[HSE06@PBE] rhombohedral potassium niobate, +2% uniaxial strain along [11-20], other dimensions held: theoretical band-gap energy = 4.05 eV
[r2SCAN] Bi2RuAlO6 (Pmm2, #25), on the lattice of Bi2RuFeO6: theoretical band-gap energy = 0.00 eV
[PBE] PdNi3 (Fm-3m, #225): density of states N(E) averaged over approximately EF ± 0.2 eV = 1.512 states/eV per atom, mean carrier speed at the Fermi energy = 2.525 10⁵ m/s, spin polarization near the Fermi level = -56.61 %, largest atomic spin magnetic moment = 0.647 Bohr magnetons
[PBEsol] cubic perovskite barium stannate: incompressibility = 152 GPa; vs lab value: bulk modulus = 146 GPa (cubic, ceramic)
[PBE] Al2Cu (I4/mmm, #139), +1% uniaxial strain along [100]: density of states N(E) averaged over approximately EF ± 0.2 eV = 0.367 states/eV per atom, applied uniaxial stress (σ > 0 for tension) = 1.264 GPa
[PBEsol] LuPtSn2 (P4/mmm): formation energy per atom = -0.61 eV/atom
[r2SCAN] FeF3 (Pm-3m), +1.6% biaxial strain in the (001) plane: largest atomic spin magnetic moment = 4.353 Bohr magnetons, energy difference ΔE with respect to the unstrained lattice = 5.713 meV atom⁻¹, mean in-plane normal stress in the tension-positive convention = 4.388 GPa; vs lab value: unstrained FeF3 (pyrochlore, Fd-3m): ordered moment = 3.32 μB (for Fe, neutron diffraction)
[r2SCAN+SOC] Cd3Zn3S5Se (Pmm2, #25) (remark: doubtful): density of states N(E) averaged over approximately EF ± 0.4 eV = 0.050 states/eV per atom
[r2SCAN] Ag2PdO2 (Immm, #71): theoretical direct band gap = 1.104 eV
[PBE] Zr6CO (P312): average volume per atom = 18.7 Å³ per atom
[Tersoff (force field)] 8H-silicon carbide, -0.75% uniaxial strain along [11-20]: average volume per atom = 10.3 Å³ per atom; vs lab value: unstrained SiC (8-layer polytype, P63mc): volume = 10.34 Å³/atom (diffraction)
[rigid-ion Morse (force field)] ordered Ge0.75Si0.25O2 (R-3, #148), -3% biaxial strain in the (10-10) plane: energy difference ΔE with respect to the unstrained lattice = 25.40 meV atom⁻¹, mean in-plane normal stress in the tension-positive convention = -16.19 GPa
[PBEsol] ordered Ge0.75Si0.25 (P-4m2, #115), -1% biaxial strain in the (100) plane: lowest zone-center optical phonon frequency (negative if imaginary) = 77.03 1/cm
[PBE] Pt2Pd2GeSi3 (Pm, #6), -0.5% biaxial strain in the (001) plane: average volume per atom = 15.6 Å³ per atom
[PBE+rVV10L] SnSi5C6 (P3m1, #156): directional harmonic mean hole mass ⟨1/mh*⟩⁻¹ = 0.611 m₀
[PBEsol] GeSc2Se2Te2 (R-3m, #166): formation energy per atom = -0.54 eV/atom
[PET-MAD-S 1.6 (machine-learned potential)] TaWN2 (Imm2, #44), +1% biaxial strain in the (001) plane: average volume per atom = 10.6 Å³ per atom
[PBEsol] LiCuIn2Te4 (I-4), +3% biaxial strain in the (001) plane: average volume per atom = 31.5 Å³ per atom
[PBEsol] Co2PtNiSi4 (Pm), +2% biaxial strain in the (010) plane: theoretical band-gap energy = 0.00 eV
[PBE+SOC] Pt6SnGeSi (P-6, #174): density of states N(E) averaged over approximately EF ± 0.2 eV = 0.207 states/eV per atom
[AM05] Al5NP3As (Imm2, #44): theoretical direct band gap = 1.147 eV
[PBEsol] ordered Ga0.5Al0.5N (P3m1, #156), +2% biaxial strain in the (0001) plane: length of lattice vector a = 3.209 Å, c = 15.12 Å, crystallographic density Dx = 4.607 g/cm3, nearest-neighbor distance averaged over all atoms = 1.925 Å, shortest N–neighbor distance in the first coordination shell = 1.901 Å, maximum distance from N to its first-shell neighbors = 1.968 Å
[PET-OMat-S (machine-learned potential)] Cd2CrO4 (I4/mmm, #139): elastic stiffness constant C44 = 58.83 GPa, ν_VRH = 0.358, polycrystalline P-wave velocity = 5.641 km/s, S-wave velocity of the polycrystalline material = 2.653 km/s, Debye characteristic temperature from elastic data = 387.4 K
[PBEsol] TaVSe5 (I4mm, #107), at 8 GPa: density of states N(E) averaged over approximately EF ± 0.2 eV = 0.558 states/eV per atom
[PBE] SnSi3C2Ge2 (Cm, #8), -1% biaxial strain in the (001) plane: theoretical band-gap energy = 0.00 eV
[PET-OMAD-S (machine-learned potential)] Ti4Nb3Al9 (P4/mmm, #123), -1% biaxial strain in the (001) plane: average volume per atom = 15.8 Å³ per atom
[PBEsol] Si2CN4 (Aea2, #41): average volume per atom = 13.4 Å³ per atom
[GFN1-xTB (tight binding)] wurtzite Si0.5Ge0.5 (P6_3mc, #186): lowest zone-center optical phonon frequency (negative if imaginary) = 62.11 1/cm
[PET-OMAD-S (machine-learned potential)] MgZn5O6 (P-4m2, #115), +0.75% uniaxial strain along [100]: average volume per atom = 11.8 Å³ per atom
[rSCAN] hcp silver: average volume per atom = 17.3 Å³ per atom; vs lab value: volume = 17.81 Å³/atom (diffraction)
[PBE] A15 V3Ge (Pm-3n): density of states N(E) averaged over approximately EF ± 0.2 eV = 1.482 states/eV per atom
[PBE] HfNbN2 (Ama2, #40): density of states N(E) averaged over approximately EF ± 0.4 eV = 0.369 states/eV per atom, E − E(P-6m2 ordering) = -12.22 meV atom⁻¹